Simulation summary

crystal; symmetry; case; measured; functional; remark; result
C; -; 2D slab, uniaxial strain ε_yy = -1%, y in-plane and ⊥ shortest lattice vector; -; MACE-MPA-0 (machine-learned potential); without LO-TO splitting; highest phonon wavenumber at q = 0 (without LO–TO splitting) 1249 1/cm
CuFe3; Cmmm; -; -; PBEsol; -; "near-Fermi-level density of states (DOS, window half-width ≈ 0.2 eV) 1.095 states/eV per atom; spin polarization around the Fermi energy -9.69 %; maximum site-projected spin moment 2.273 μ_B"
ZnCdCl2Br2; Cm; (100)-plane biaxial strain: +1%; -; r2SCAN+D3(BJ); -; "unit-cell edge length a 12.29 Å; lattice constant b 3.811 Å; length of lattice vector c 6.625 Å; volumetric mass density 4.475 g/cm^3; average nearest-neighbor distance ⟨d_NN⟩ 2.559 Å; minimum distance from Zn to its nearest neighbors 2.463 Å"
Ta3Si5; P4/mmm; -; -; PET-OMat-S (machine-learned potential); -; average volume per atom 15.3 Å3/atom
Pd3Pt3Si2; Pmmm; -; -; PET-OMat-S (machine-learned potential); without LO-TO splitting; highest phonon wavenumber at q = 0 (without LO–TO splitting) 240 1/cm
cubic SrTiO3; Pm-3m; +1.6% biaxial strain in the (001) plane; unstrained SrTiO3 (Pm-3m): electronic permittivity = 6.2 (square of refractive index); PBE; -; "minimum optical phonon frequency ω_min at the Γ point (imaginary modes negative) -210.6 1/cm; mean clamped-ion dielectric constant 6.405"
Cu3AgCo; Imm2; uniaxial [010] strain of -1%; -; PBE; -; average volume per atom 13.0 Å3/atom
HfGeO4; I-4m2; -; HfGeO4 (I41/a): bulk modulus = 242 GPa; PBEsol; -; bulk modulus B 188 GPa
CsICl2; R-3m; -; volume = 35.27 Å³/atom (diffraction); RPBE; doubtful: it relaxed to a cell whose proportions differ from the given one's by over 8%; average volume per atom 46.6 Å3/atom
AgH2N; I-4; -; -; HSE06; -; calculated band gap 1.17 eV
Hg2Zn5S6Te; R3m; +2% biaxial strain in the (0001) plane; -; HSE06; -; calculated band gap 0.62 eV
AlGa5N6; R3; -; -; PET-OMat-S (machine-learned potential); -; enthalpy of formation -0.67 eV per atom
In5NP3As; Imm2; -; -; r2SCAN; -; bulk modulus B 75 GPa
NbAs; I4_1md; -; Debye temperature = 450 K (Weyl semimetal phase, single crystal, calorimetric, thermal relaxation calorimetry); PBEsol; -; "C44 77.01 GPa; isotropic Poisson ratio (VRH) 0.283; longitudinal sound velocity v_l (polycrystalline) 6.077 km s⁻¹; polycrystalline shear wave velocity 3.344 km s⁻¹; Debye temperature derived from elastic moduli 429.0 K"
Ge2N2O; Cmc2_1; (001)-plane biaxial strain: +1.6%; unstrained Ge2N2O (Cmc21): volume = 13.68 Å³/atom (diffraction); PBEsol; -; average volume per atom 14.2 Å3/atom
Sn2LaKO6; P4/mmm; -; -; rSCAN; -; calculated lowest direct band-gap energy E_dir 2.767 eV
TiZrGe2O8; Immm; -; -; PBE; -; enthalpy of formation -2.34 eV per atom
Ge3Si; P-6m2; uniaxial [0001] strain of -2%; -; r2SCAN; -; average transverse strain 0.249 %
BN; -; 2D slab; -; PBEsol; -; IP 5.89 eV
FeSn2H6; Fm-3m; -; -; MACE-MPA-0 (machine-learned potential); doubtful: the cell is unstable against strain in DFT; "C11 61.97 GPa; C12 50.93 GPa; C44 -12.00 GPa"
AlGaIn4N6; Cm; -; -; LDA; -; hole effective mass m_h* harmonically averaged over directions 0.269 m₀
MoZrN2; P-3m1; uniaxial [1-100] strain of +2%; -; PBE; -; average transverse strain -0.450 %
CsLiO; Cmcm; -; -; rSCAN; -; hole effective mass m_h* harmonically averaged over directions 3.228 m₀
Ga4ZnMgO8; F-43m; -; -; SevenNet-0 (machine-learned potential); -; enthalpy of formation -1.99 eV per atom